Computed values

| Crystal | Symmetry | System | measured | Method | Calculated E_gap [eV] |
|---|---|---|---|---|---|
| Sr3Ti2HfO9 | P-3m1 | - | - | HSE | 3.82 |
| trigonal Hf₄S₃Se₃Te₂ | P3m1, trigonal | - | - | LDA | 0.00 |
| zinc-blende ZnS | F-43m | +1.6% biaxial strain in the (110) plane | unstrained ZnS (sphalerite, F-43m): band gap 3.6 eV | HSE | 3.11 |
| Bi2WO6 | Aea2 | - | - | DD-PBE0+SOC | 3.48 |
| tetragonal AuNi₂Zn | I4̄m2, tetragonal | - | - | HSE | 0.00 |
| CdHg3SeTe3 | Amm2 | - | - | LDA | 0.00 |
| cubic Cs₂CuPbF₆ | Fm3̄m, cubic | - | - | PBEsol+DMFT | 5.30 |
| rhombohedral Bi₂Te₃ | R3̄c, rhombohedral | - | Bi2Te3 (rhombohedral tetradymite, R-3m): band gap 0.17 eV | LC-ωPBE | 4.51 |
| monoclinic Nb₂S₅ | C2/c, monoclinic | - | - | PBE0 | 1.59 |
| orthorhombic Sn₂Ge₄SiC | Fmm2, orthorhombic | +2.4% [001] uniaxial strain, lateral dimensions fixed | - | HSE | 0.00 |
| rhombohedral CdInPSe | R3m, rhombohedral | -4.5% [0001] uniaxial strain, lateral dimensions fixed | - | r²SCAN | 0.96 |
| Pd8Te | I4/mmm | +2% uniaxial strain along [001] | - | optB88-vdW | 0.00 |
| hexagonal Zr₃RhZn₃Ge₂ | P6̄2m, hexagonal | - | - | HSEsol+SOC | 0.00 |
| Pd4GeSi | P4mm | - | - | HSE | 0.00 |
| rhombohedral Ca₂Co₃Au | R3̄m, rhombohedral | +2% (101̄0) biaxial strain, out-of-plane dimension fixed | - | LDA | 0.00 |
| cubic SnPo | F4̄3m, cubic | - | - | HSE | 0.00 |